{"compound": "Mn3Zn2Ga", "space_group": "P4/mmm", "method": "PET-OMat-S (machine-learned potential)", "K0 [GPa]": 97}
{"compound": "tetragonal ordered AlAs0.5Sb0.5", "space_group": "P-4m2", "method": "vdW-DF-cx", "K0 [GPa]": 59}
{"compound": "rock-salt indium mononitride", "system": "on the lattice of HfN", "expt.": "unstrained InN (Fm-3m): bulk modulus = 170 GPa", "method": "WC", "K0 [GPa]": 279}
{"compound": "tetragonal ordered PbTi0.5Zr0.5O3", "space_group": "P4/mmm", "expt.": "PbTi0.5Zr0.5O3 (alloy): bulk modulus = 76 GPa (ceramic, sample possibly porous)", "method": "SevenNet-l3i5 (machine-learned potential)", "K0 [GPa]": 163}
{"compound": "Ga2BSbAs2", "space_group": "P3m1", "method": "PBEsol", "K0 [GPa]": 78}
{"compound": "NaSbTe2", "space_group": "P3m1", "method": "PET-OMat-S (machine-learned potential)", "K0 [GPa]": 16}
{"compound": "Be2YN2Cl", "space_group": "P-6m2", "method": "SevenNet-l3i5+D3(BJ) (machine-learned potential)", "K0 [GPa]": 140}
{"compound": "cubic strontium titanium trioxide", "space_group": "Pm-3m", "system": "started as Pmmm", "expt.": "bulk modulus = 174.1 GPa (adiabatic)", "method": "MACE-MPA-0 (machine-learned potential)", "K0 [GPa]": 174}
{"compound": "monoclinic titanium orthosilicate (TiSiO4)", "space_group": "C2", "method": "MACE-MPA-0 (machine-learned potential)", "K0 [GPa]": 33}
{"compound": "rhombohedral graphite (carbon)", "space_group": "R-3m", "system": "started as C2/m", "expt.": "C (diamond, Fd-3m): bulk modulus = 443 GPa (298 K)", "method": "optB88-vdW", "K0 [GPa]": 166}
{"compound": "cubic MoSTe", "space_group": "F-43m", "method": "PET-MAD-S 1.6 (machine-learned potential)", "K0 [GPa]": 52}
{"compound": "cubic vanadium(III) nitride", "expt.": "VN (Fm-3m): bulk modulus = 268 GPa (single crystal, film, Voigt-Reuss-Hill average of measured single-crystal elastic constants)", "method": "PBEsol", "K0 [GPa]": 347}